Li2Ag3In3 in Cm, -1.5% biaxial strain in the (001) plane by PBE+D3(BJ) (remark: doubtful: the k-mesh, or the interpolation on it, may be too coarse) => N(E) within ~0.2 eV of EF 0.264 states/eV per atom
ordered In0.5Ga0.5P0.5As0.5 in R3m, rhombohedral by r²SCAN (remark: without LO-TO splitting) => highest optical phonon frequency at Γ 323 cm^-1
ordered BaSn0.5Ge0.5S2, two-dimensional (2D) nanosheet by PET-OMat-S (machine-learned potential) => ΔEf -1.11 eV per atom
zinc oxide, under uniaxial strain of -1.6% in the [1-100] direction by PBE => mean atomic volume 12.3 Å3/atom [observed: unstrained ZnO (P63mc): volume 11.80 Å³/atom (diffraction)]